First-principles data

Crystal, Symmetry, Case, Functional, Result, measured
trigonal RuAgPt2 intermetallic, P3m1, -, vdW-DF2, ΔEf 0.1 eV per atom, -
zinc-blende InP, F-43m, -, TPSS, mean atomic volume 26 A^3/atom, volume 25.27 Å³/atom (diffraction)
zinc-blende AlAs, F-43m, -, GW (G0W0@PBE), calculated electronic band gap 2.1 eV, band gap 2.17 eV (298 K)
antifluorite Li2S, -, +4.5% [110]/[001] shear strain, PBEsol, frequency of the lowest Γ-point optical mode (negative values denote imaginary frequencies) 310.5 cm^-1, -